{"compound": "Cs2ZnGeSe4", "space_group": "P4/nbm, tetragonal", "method": "GGA-PBEsol", "harmonic average of the effective mass of holes over crystal directions [m_e]": 0.615}
{"compound": "SiH3BrClF", "space_group": "Pnma, orthorhombic", "method": "rVV10", "remark": "doubtful", "harmonic average of the effective mass of holes over crystal directions [m_e]": 3.147}
{"compound": "ilmenite-type magnesium metagermanate", "system": "uniaxial strain ε = -1% along [0001]", "method": "r²SCAN", "average electron effective mass [m_e]": 0.36}
{"compound": "beta-Li3TaO4", "space_group": "C2/c", "experiment": "volume 9.43 Å³/atom (293 K, diffraction)", "method": "MACE-MPA-0 (machine-learned potential)", "cell volume per atom [A^3/atom]": 10}